Computed values

We ran r2SCAN+rVV10 on ordered GeTe0.5Se0.5 in R3m (temp. 300 K) and found that its κ_lat is 2.9 W m-1 K-1, its k_L (no isotope scattering) is 3.0 W m-1 K-1, its lattice thermal conductivity at a crystallite size of 100 nm is 2.2 W m-1 K-1, its lattice thermal diffusivity (D_lat) is 1.9 mm²/s, its isochoric heat capacity per unit volume is 1.50 MJ/(m³ K) and its anharmonic phonon linewidth as a percentage of phonon frequency (weighted by heat capacity) is 1.8. Experiment gives GeTe0.5Se0.5 (alloy, R3m) a thermal conductivity of 1 W/(m K) (300 K, less the electrons' part).